Computed values

Calculations on trigonal Al3PAsSb [P3m1] ((11-20)-plane biaxial strain: +2.4%, cell clamped out of plane) with B3PW91 yield a theoretical band gap of 1.5 eV.
With r2SCAN+rVV10, we obtain for monoclinic PtCoCuAl2 [Cm] a theoretical band gap of 0.0 eV.
With GGA-PBEsol, we obtain for cubic YScZn2 [Fm-3m] a theoretical band gap of 0.0 eV.
With OFR2, we obtain for SrS2 [Immm] a theoretical band gap of 0.6 eV. As measured, SrS2 (C2/c) has a band gap of 2.47 eV (nanostructure, diffuse reflectance).
With HISS, we obtain for rhombohedral Ba2Rh2Zn [R-3m] a theoretical band gap of 0.0 eV.
With GGA-PBEsol, we obtain for tetragonal Hf2Nb2CN3 [P4/mmm] a theoretical band gap of 0.0 eV.
With SCAN0, we obtain for zinc-blende CdS [F-43m] a theoretical band gap of 3.0 eV. Experimentally, CdS (F-43m) has a band gap of 2.42 eV (sphalerite, 298 K).
Calculations on Mo3Cu [Pm-3n] (on the lattice of Mo3Al) with HSE06 yield a theoretical band gap of 0.0 eV.
Calculations on cubic HfPdAgAl [F-43m] (at 10 GPa) with HISS+SOC yield a theoretical band gap of 0.0 eV.
Calculations on trigonal MgCd2Bi2 [P-3m1] with HSE06 yield a theoretical band gap of 0.0 eV.
Calculations on cubic LiMgHgSb [F-43m] (lattice parameters set to LiMgHgBi values) with LDA yield a theoretical band gap of 0.2 eV.
Calculations on cubic Cs2NaIrCl6 [Fm-3m] (-0.8% uniaxial strain parallel to [110]) with LDA yield a theoretical band gap of 1.3 eV.
Calculations on monoclinic SrCaI4 [P2/m] with M05 yield a theoretical band gap of 5.6 eV.
Calculations on trigonal Sn2GeSi5 [P3m1] with WC yield a theoretical band gap of 0.0 eV.
Calculations on monoclinic YCO [C2/m] with GGA-PBEsol yield a theoretical band gap of 2.9 eV.
With r²SCAN, we obtain for monoclinic Ba2OBrI [C2/m] (remark: doubtful: two programs disagree under PBEsol) a theoretical band gap of 3.9 eV.
With PBEsol+U, we obtain for tetragonal LaRhSi [P4/nmm] a theoretical band gap of 0.0 eV. Experimentally, LaRhSi (cubic, P213) has a band gap of 0 eV (a metal, no gap).
With GGA-PBEsol, we obtain for hexagonal LaC8 [P6/mmm] a theoretical band gap of 0.0 eV.
Calculations on tetragonal InAl3P2Sb2 [P-4m2] with mBEEF yield a theoretical band gap of 1.6 eV.
With r2SCAN+rVV10, we obtain for tetragonal Rh2CuAl [P4mm] a theoretical band gap of 0.0 eV.
With GGA-PBEsol, we obtain for Pb3Ge5 [Amm2] (+0.75% biaxial strain in the (010) plane) a theoretical band gap of 0.0 eV.
Calculations on monoclinic Hg3Zn3Se3STe2 [Cm] with r²SCAN yield a theoretical band gap of 0.3 eV.
Calculations on trigonal InAl3SbAs3 [P3m1] ((10-10)-plane biaxial strain: +3%, cell clamped out of plane) with DD-RSH-CAM yield a theoretical band gap of 0.8 eV.
Calculations on trigonal ScGe2InSe5 [P3m1] (lattice parameters set to ScGe2BiSe5 values) with rVV10 yield a theoretical band gap of 0.0 eV.
With r2SCAN+D3(BJ), we obtain for SnReS4 [R3m] a theoretical band gap of 0.0 eV.
Calculations on orthorhombic Al5N2As3 [Imm2] with HSE06 yield a theoretical band gap of 0.0 eV.
With HSE06, we obtain for trigonal IrRh5Ni3 [P31m] a theoretical band gap of 0.0 eV.
With HSE06, we obtain for rhombohedral In2Al2PSb3 [R3m] a theoretical band gap of 0.3 eV.
Calculations on Al3Ga2PAs4 [Imm2] (at 0.5 GPa) with HSE06 yield a theoretical band gap of 2.0 eV.
With optB88-vdW, we obtain for montroydite (mercuric oxide) a theoretical band gap of 1.0 eV. In the lab, HgO (Pnma) shows a band gap of 2.2 eV.
With HSE12s, we obtain for orthorhombic AuPd [Pmmn] (lattice parameters set to AuCu values) (remark: doubtful: it relaxed to a cell whose proportions differ from the given one's by over 8%) a theoretical band gap of 0.0 eV.
Calculations on Ag2HgGeS4 [I-42m] (-2% biaxial strain in the (001) plane) with HSE06 yield a theoretical band gap of 1.4 eV.